Calculated properties

1. trigonal BiGaTeO6 (P-31c, #163): HSE06 hybrid DFT calculated band gap 3.53 eV; vs lab value: BiGaTeO6 (P312): band gap 3.49 eV (298 K, UV-vis diffuse reflectance)
2. orthorhombic Y4HgTe3 (Cmmm, #65): r2SCAN+rVV10 density 6.74 g/cm³, energy above competing phases -10 meV/atom, cohesive energy 4.55 eV/atom, states at Fermi level 0.30 per eV per atom
3. Cr23C6-type Mo2Co21B6: r2SCAN+DMFT at 600 K with a fixed double counting resistivity's change with a tenth of the assumed scattering rate 35 %, paramagnet's power factor at 600 K by DMFT 0.0 μW/(cm K²), paramagnet's electronic thermal conductivity at 600 K by DMFT 16.5 W/(m K)
4. triclinic FeV(PO4)2F2 (P-1, #2): r2SCAN+U largest atomic moment 4.06 μB, magnetisation 0.00 T, lead of parallel spins over the best other order -8 meV per magnetic atom
5. AcSiSe3 (P21/c): r2SCAN+D4 energy of formation -1.51 eV/atom
6. Pb3Sb8 (R-3m): r2SCAN+rVV10, for the best-conducting or the mean polarisation (remark: above a zero of ε1 at 0.10 eV that is too damped to count) energy of the lowest plasmon for the best-conducting or the mean polarisation 14.52 eV
7. monoclinic Ba2GaPbN (P21/m, #11): r2SCAN+rVV10 calculated band gap 0.00 eV
8. trigonal HfSeS (P3m1, #156), temperature: 300, mass of: Hf, mass: 118.7: Boltzmann equation in r2SCAN+rVV10, with Hf's mass set to 118.7 share of the lattice thermal conductivity that is tunnelling between modes at 300 K by the Boltzmann equation in r2SCAN, with one element's mass changed 0.54 %, share of the heat-carrying phonons' scattering that is by four-phonon collisions at 300 K by the Boltzmann equation in r2SCAN, with one element's mass changed 6.8 %, free path beyond which half of the heat is carried at 300 K by the Boltzmann equation in r2SCAN, with one element's mass changed 63.0 nm, lattice thermal conductivity along a at 300 K by the Boltzmann equation in r2SCAN, with one element's mass changed 14.90 W/(m K), lattice thermal conductivity along b at 300 K by the Boltzmann equation in r2SCAN, with one element's mass changed 14.90 W/(m K), lattice thermal conductivity along c at 300 K by the Boltzmann equation in r2SCAN, with one element's mass changed 2.56 W/(m K)